First-principles data

According to HSE12, Ti3RuCoCu (#99) has a theoretical bandgap of 0.00 eV.

When unstrained VO2 (low-temperature phase, P21/c) is measured, the highest zone-centre phonon is 710 cm⁻¹ (infrared-active, E perpendicular to a_m, infrared spectroscopy). At the PBEsol level, paramontroseite VO2 (+2% biaxial strain in the (001) plane) (remark: without LO-TO splitting) shows an ω_max(Γ) of 635 cm-1.

According to r2SCAN+rVV10, Cr6O (#162) has a formation enthalpy of 0.11 eV/atom.

According to PBEsol, Cd2ZnSe3 (#36) has an atomic volume of 26.1 Å³/atom.

According to r2SCAN, Ti2Os3P2 (#160) (remark: doubtful: the gap is so narrow that the bands may be inverted) has a CBM effective mass of 0.55 m_e.

At the EV93 level, InAl5Sb6 (P3m1) shows a theoretical minimum direct energy gap of 0.892 eV.

At the N12 level, Al2Pd3Zn (#123) (on the lattice of Mg2Pd3Zn) shows a mean density of states in a window of roughly ±0.2 eV centred on EF of 0.423 states/eV per atom.

According to PBEsol, BiAlO2S (P4mm) (remark: without LO-TO splitting) has an ω_max(Γ) of 572 cm-1.

According to PBEsol, CsSrSb (#129) has a mean long-wavelength refractive index of 2.525.

At the LDA level, MgCd3SeS3 (#38) shows an aggregate shear-wave velocity VS of 1.959 km s⁻¹ and a θD^el of 227.5 K.

At the r2SCAN+rVV10 level, Zr3S4Te2 (P-3m1) (-0.5% biaxial strain in the (0001) plane) shows a minimum optical phonon frequency ω_min at the Γ point (imaginary modes negative) of 19.48 cm-1.

According to LDA, PbTi2SnO6 (#38) (remark: doubtful: it relaxed to a cell whose proportions differ from the given one's by over 8%) has a Hill shear modulus of 46.66 GPa, an E_VRH of 118.7 GPa, an isotropic Poisson ratio (VRH) of 0.272, a longitudinal wave velocity of the polycrystalline aggregate of 4.621 km s⁻¹, an aggregate shear-wave velocity VS of 2.585 km s⁻¹ and a θD^el of 371.0 K.

At the PBEsol level, Pd3Bi (Pmmn) (on the lattice of Pd3Sn) shows a theoretical bandgap of 0.00 eV.

Measurements on unstrained MnNi3 (Pm-3m) find an ordered moment of 3.2 μB (for Mn, ordered alloy). According to r2SCAN, Cu3Au-type MnNi3 (+2% uniaxial strain along [110], other dimensions held) has a mean density of states in a window of roughly ±0.2 eV centred on EF of 0.491 states/eV per atom, an avg. Fermi velocity vF of 4.604 10⁵ m/s, a DOS spin polarization near EF of -29.27 %, a max. atomic spin moment ms of 3.651 μB, an E_strained − E_unstrained of 4.775 meV/atom and a uniaxial stress σ (positive in tension) of 6.518 GPa.

At the r2SCAN level, Rh3Sn (#139) (-2% biaxial strain in the (100) plane) shows an atomic volume of 14.8 Å³/atom.

When unstrained ZrGeO4 (I41/a) is measured, the highest zone-centre phonon is 802 cm⁻¹ (powder, Raman spectroscopy). According to PBEsol, ZrGeO4 (I41md) (on the lattice of ZrPbO4) (remark: without LO-TO splitting) has an ω_max(Γ) of 618 cm-1.

At the SevenNet-0 (machine-learned potential) level, LaRh2AsP (#107) (remark: doubtful: it relaxed to a cell whose proportions differ from the given one's by over 8%) shows a bulk modulus B of 106 GPa.

At the PBEsol level, ZrV3C4 (Pm-3m) shows an isotropic Poisson ratio (VRH) of 0.216, a longitudinal wave velocity of the polycrystalline aggregate of 9.440 km s⁻¹, an aggregate shear-wave velocity VS of 5.682 km s⁻¹ and a θD^el of 874.7 K.

At the PBEsol level, Ru7Co (#225) shows a theoretical bandgap of 0.00 eV.

According to HSE06, Cs2KIrO6 (Fm-3m) has a lattice parameter a of 9.054 Å, a calculated density of 5.308 g cm⁻³ and an avg. NN distance rNN of 2.200 Å.

According to r2SCAN+rVV10, TiSiC2 (#186) (on the lattice of HfSiC2) has a theoretical bandgap of 1.28 eV.

According to MACE-MPA-0 (machine-learned potential), BaRh2Si (#166) (remark: without LO-TO splitting) has an ω_max(Γ) of 303 cm-1.

At the PBEsol level, Co2NiFe3 (#12) shows a mean density of states in a window of roughly ±0.4 eV centred on EF of 0.972 states/eV per atom, a DOS spin polarization near EF of -49.08 %, a Hill shear modulus of 65.75 GPa, an E_VRH of 178.4 GPa, an ω_max(Γ) of the simulation cell of 284.6 cm-1 and a max. atomic spin moment ms of 2.692 μB.

According to PBEsol, Li8SF6 (#148) has a static εr of 7.0.